Q: What does DFT-r2SCAN give for BaAgInF6 in P312, trigonal?
A: The mean Bader charge (Ag) is 0.78 e, the mean Bader charge (Ba) is 1.77 e, the mean Bader charge (In) is 2.19 e and the mean Bader charge (F) is -0.79 e.

Q: What does DFT-r2SCAN give for Ni15Zn4Sn in P4/mmm?
A: The magnetisation is 0.32 T and the spin polarisation at Fermi level is -60 %.

Task: estimate the r²SCAN+rVV10 result for GeSe in R-3m.
Answer: shear modulus 22.4 GPa, Young's modulus 54.7 GPa, Poisson ratio 0.22, density 5.28 g/cm³, hydrostatic bulk modulus 26.0 GPa and universal anisotropy index 3.3
Experimentally, GeSe (Pnma) has a bulk modulus of 37.9 GPa. Experimentally, GeSe (orthorhombic, Pnma) has a density of 5.6 g/cm³ (298 K).

Task: estimate the r²SCAN+rVV10 result for CdAt2 in R-3m, rhombohedral.
Answer: mean Bader charge (Cd) 0.78 e and mean Bader charge (At) -0.39 e

Q: What does DFT-r2SCAN give for Ru3Ir5 in I-4m2, tetragonal?
A: The interband ε2 (0.5 eV) is 81, the interband ε2 (0.75 eV) is 53, the interband ε2 (1 eV) is 52, the interband ε2 (1.25 eV) is 47, the interband ε2 (1.5 eV) is 44 and the interband ε2 (2 eV) is 40.

Task: estimate the DFT-r2SCAN result for BaCu2(TeO3)2Cl2 in P21, monoclinic.
Answer: gap slope with pressure -41.3 meV/GPa, calculated gap slope with log volume 1.79 eV, calculated least direct gap slope with log volume 1.97 eV, log moment slope with log volume 0.12 and hydrostatic bulk modulus 43.3 GPa

Task: estimate the DFT-r2SCAN result for Pd6AgSn in P4/mmm, tetragonal.
Answer: mean Bader basin volume (Pd) 15.9 Å³, mean Bader basin volume (Ag) 15.3 Å³ and mean Bader basin volume (Sn) 15.1 Å³

Q: What does DFT-r2SCAN give for Ti3CSe in Cmcm, orthorhombic?
A: The electrons per atom (filled shells, Ti 3d) is 3.0, the band centre from the Fermi level (filled shells, Ti 3d) is -2.40 eV, the electrons per atom (filled shells, C 2p) is 3.4, the band centre from the Fermi level (filled shells, C 2p) is -3.75 eV, the electrons per atom (filled shells, Se 4p) is 4.5 and the band centre from the Fermi level (filled shells, Se 4p) is -5.86 eV.

Q: What does DFT-r2SCAN give for NdCuOSe in P4/nmm?
A: The distance to the next valence band is 0.00 eV.

Q: What does DFT-r2SCAN give for ScNbFe2 in Fm-3m?
A: The volume is 14.9 Å³ per atom.

Task: estimate the r²SCAN+U result for CrVMo2O6 in R3, rhombohedral.
Answer: mean Bader basin volume (Cr) 7.8 Å³, mean Bader basin volume (V) 8.0 Å³, mean Bader basin volume (Mo) 12.2 Å³ and mean Bader basin volume (O) 11.6 Å³

Q: What does r²SCAN+rVV10 give for Ge2Se3 in R-3m, rhombohedral?
A: The colour CIELAB (L*) is 69, the colour CIELAB (a*) is 1, the colour CIELAB (b*) is -1 and the colour CIELAB (C*) is 2.

Task: estimate the r²SCAN+rVV10 result for ZnIn5Se8 in F-43m, cubic.
Answer: plasma frequency 2.87 eV, rms Fermi velocity 6.30 ×10⁵ m/s and resistivity times mean free path 38.3 ×10⁻¹⁶ Ω m²

Task: estimate the DFT-r2SCAN result for Ba2Pt6ZnSn in C2/m.
Answer: reflectance (450 nm) 52 %, reflectance (550 nm) 52 %, reflectance (633 nm) 51 % and reflectance (650 nm) 51 %

Task: estimate the r²SCAN+rVV10 result for K5CoPoO2 in P4/mmm, tetragonal.
Answer: formation energy -1.21 eV per atom

Q: What does DFT-r2SCAN give for CaNi5B2 in Immm, orthorhombic?
A: The volume is 11.1 Å³ per atom.